Simulation summary

We ran HSEsol on CuCrO2 in R-3m and found that its bulk modulus K is 185 GPa. Measurements on it find a bulk modulus of 156 GPa (3-layer polytype, powder, synchrotron XRD in diamond anvil cell).
When skutterudite LaRu4Sb12 is calculated with r2SCAN+D4, the bulk modulus K is 107 GPa. When it is measured, the bulk modulus is 98 GPa (filled skutterudite).
When NaCl-type SnTe is calculated with vdW-DF-cx, the bulk modulus K is 46 GPa. Measurements on it find a bulk modulus of 37.8 GPa (isotropic average of measured elastic constants).
We ran r2SCAN+rVV10 on SmAlO3 perovskite and found that its bulk modulus K is 204 GPa. Experimentally, it has a bulk modulus of 198 GPa (perovskite, isotropic aggregate).
When zircon-type HoVO4 is calculated with optB88-vdW, the bulk modulus K is 141 GPa. In experiments on it, the bulk modulus is 143 GPa (powder, high-pressure X-ray diffraction in argon).
When KPb2Cl5 in P21/c is calculated with RPBE, the bulk modulus K is 8 GPa.
We ran vdW-DF3-opt2 on α-NiS and found that its bulk modulus K is 145 GPa. In the lab, it shows a bulk modulus of 156 GPa (NiAs type, isothermal, powder XRD).
When cubic BaTiO3 in Pm-3m (single point on the r2SCAN geometry) is calculated with RPA, the bulk modulus K is 179 GPa. Experiment gives it a bulk modulus of 200 GPa (cubic perovskite).